{"formula": "chalcopyrite SnCdP₂", "sg": "I4̄2d, tetragonal", "xc": "MACE-MPA-0 (machine-learned potential)", "remark": "without LO-TO splitting", "highest phonon wavenumber at q = 0 (without LO–TO splitting) [cm⁻¹]": 314}
{"formula": "rhombohedral AlTi₂C", "sg": "R3̄m, rhombohedral", "case": "biaxially strained by -1.5% in the (112̄0) plane", "xc": "DFT-PBEsol", "remark": "without LO-TO splitting", "highest phonon wavenumber at q = 0 (without LO–TO splitting) [cm⁻¹]": 691}
{"formula": "trigonal GaIn₅P₆", "sg": "P31m, trigonal", "xc": "DFT-PBEsol", "remark": "without LO-TO splitting", "highest phonon wavenumber at q = 0 (without LO–TO splitting) [cm⁻¹]": 348}
{"formula": "rhombohedral YFrSe₂", "sg": "R3̄m, rhombohedral", "case": "[112̄0] axis strained uniaxially by -1.6%", "xc": "DFT-r2SCAN", "calculated band gap E_g [eV]": 2.1}
{"formula": "Ti2IrN", "sg": "R-3m", "xc": "DFT-HSE06", "calculated band gap E_g [eV]": 0.0}
{"formula": "cubic Cu₃Ni", "sg": "Pm3̄m, cubic", "case": "lattice fixed to that of NiPt₃", "xc": "DFT-PBEsol", "remark": "doubtful", "DOS near E_F (about ±0.2 eV) [states/eV per atom]": 0.660, "average electron speed at the Fermi level [10⁵ m/s]": 3.479}
{"formula": "orthorhombic Zn₂HgCdS₄", "sg": "Amm2, orthorhombic", "xc": "DFT-PBEsol", "remark": "without LO-TO splitting", "highest phonon wavenumber at q = 0 (without LO–TO splitting) [cm⁻¹]": 314}
{"formula": "hexagonal InAu", "sg": "P6₃/mmc, hexagonal", "xc": "TM", "cell volume per atom [A^3/atom]": 22}
{"formula": "rhombohedral Al₂CO", "sg": "R3̄m, rhombohedral", "case": "biaxially strained by +0.75% in the (101̄0) plane", "xc": "DFT-PBEsol", "total energy per atom referenced to zero strain [meV per atom]": 1.391, "average in-plane stress (tensile positive) [GPa]": 3.121}
{"formula": "CdZn2Se3", "sg": "P3m1", "case": "at 1.5 GPa", "xc": "GW (G0W0 from HSE06)", "calculated direct gap E_g,dir [eV]": 2.304}
{"formula": "cubic SnZnRh", "sg": "F4̄3m, cubic", "xc": "DFT-r2SCAN", "cell volume per atom [A^3/atom]": 19}
{"formula": "cubic PbCuSc", "sg": "F4̄3m, cubic", "xc": "DFT (LDA)", "formation energy per atom [eV/atom]": -0.4}
{"formula": "zinc-blende SiGe", "sg": "F4̄3m, cubic", "case": "shear strain of +1.5% between the [001] and [110] directions", "xc": "PBEsol on HSE06 bands+SOC", "mean mobility of electrons over crystal directions at room temperature [cm2/V·s]": 815.4, "directionally averaged hole mobility at room temperature [cm2/V·s]": 2737}
{"formula": "monoclinic Cd₂Rb₂SSe₂", "sg": "C2/m, monoclinic", "xc": "optB86b-vdW", "remark": "doubtful: it includes the strain energy of another functional's geometry", "formation energy per atom [eV/atom]": -0.9}
{"formula": "orthorhombic SiS₂", "sg": "Pna2₁, orthorhombic", "case": "biaxially strained by +0.75% in the (001) plane", "xc": "SCAN+rVV10", "total energy per atom referenced to zero strain [meV per atom]": 0.474, "average in-plane stress (tensile positive) [GPa]": 0.589}
{"formula": "hexagonal diamond Si", "sg": "P63/mmc", "xc": "DFT (LDA)", "remark": "without LO-TO splitting", "highest phonon wavenumber at q = 0 (without LO–TO splitting) [cm⁻¹]": 507, "expt.": "highest zone-centre phonon = 516 cm⁻¹ (4-layer polytype, powder, Raman at room temperature)"}
{"formula": "orthorhombic In₃WNb₂Hf₆", "sg": "Cmmm, orthorhombic", "xc": "DFT-r2SCAN", "remark": "without LO-TO splitting", "highest phonon wavenumber at q = 0 (without LO–TO splitting) [cm⁻¹]": 195}
{"formula": "MgPb3S4", "sg": "P3m1", "xc": "HISS", "calculated direct gap E_g,dir [eV]": 2.285, "harmonic average of the effective mass of holes over crystal directions [m₀]": 0.795}
{"formula": "orthorhombic HgCd₄S₄Te", "sg": "Imm2, orthorhombic", "case": "biaxially strained by +2% in the (001) plane", "xc": "DFT-HSE06", "cell volume per atom [A^3/atom]": 28}
{"formula": "rhombohedral AuK₄RbP₂", "sg": "R3̄m, rhombohedral", "xc": "DFT-HSE06", "lattice parameter a [Å]": 5.661, "unit-cell parameter c [Å]": 26.87, "crystal density [g/cm^3]": 3.345, "average nearest-neighbour interatomic distance [Å]": 3.027}
{"formula": "trigonal MgKSbCl₆", "sg": "P312, trigonal", "xc": "PET-MAD-S 1.6 (machine-learned potential)", "cell volume per atom [A^3/atom]": 30}
{"formula": "Bi2STeF2", "sg": "P3m1", "xc": "DD-RSH-CAM", "calculated direct gap E_g,dir [eV]": 2.162}
{"formula": "Ba2H3I", "sg": "P-3m1", "xc": "AFQMC", "atomisation energy per atom [eV/atom]": 3.075}
{"formula": "PdSn2", "sg": "Fm-3m", "case": "+3% uniaxial strain along [001], other dimensions held", "xc": "DFT-r2SCAN", "remark": "without LO-TO splitting", "highest phonon wavenumber at q = 0 (without LO–TO splitting) [cm⁻¹]": 130}
{"formula": "Sr2PtAgN", "sg": "P4/mmm", "xc": "DFT-PBEsol", "compression modulus [GPa]": 71}
{"formula": "LuScAu2O6", "sg": "P2/m", "xc": "DFT-PBEsol", "formation energy per atom [eV/atom]": -1.8}
{"formula": "BBr3", "sg": "P63/m", "case": "at 2 GPa", "xc": "PBEsol+D3", "lowest zone-center optical phonon frequency (negative if imaginary) [cm⁻¹]": 48.87}
{"formula": "tetragonal MgPb₆Se₇", "sg": "I4/mmm, tetragonal", "xc": "SevenNet-0 (machine-learned potential)", "lowest zone-center optical phonon frequency (negative if imaginary) [cm⁻¹]": -92.90}
{"formula": "TaWS3Se", "sg": "P3m1", "xc": "HISS+SOC", "calculated band gap E_g [eV]": 0.0}
{"formula": "rhombohedral Zn₅CdMgO₇", "sg": "R3m, rhombohedral", "xc": "MACE-MPA-0 (machine-learned potential)", "lowest zone-center optical phonon frequency (negative if imaginary) [cm⁻¹]": 35.37}
{"formula": "FeCoNi2", "sg": "P4/mmm", "case": "+1% biaxial strain in the (001) plane", "xc": "DFT-r2SCAN", "cell volume per atom [A^3/atom]": 11}
{"formula": "orthorhombic Al₄CuPdSc₂", "sg": "Amm2, orthorhombic", "xc": "DFT-PBEsol", "lowest zone-center optical phonon frequency (negative if imaginary) [cm⁻¹]": 126.7, "electron-phonon coupling constant λ": 0.261, "electronic mean free path at room temperature [nm]": 10.77}